First-principles data

compound	space group	theory	bulk modulus B [GPa]	measured
rhombohedral titanium molybdenum carbide (TiMoC2)	R-3m	r2SCAN	310	-
rhombohedral AlGeO2	R-3m	r2SCAN	163	-
BiCd2O2(AsO4)	Cmc21	PBEsol	99	-
orthorhombic HfFeAl intermetallic	Cmcm	r2SCAN	133	-
LuRh3C	Pm-3m	r2SCAN+rVV10	231	-
zeta′-Ag2Ga	-	r2SCAN+rVV10	105	-
AgGaTe2	I-42d	r2SCAN+rVV10	49	bulk modulus 41.21 GPa (powder)
tetragonal VCrIr2 intermetallic	P4/mmm	r2SCAN	266	-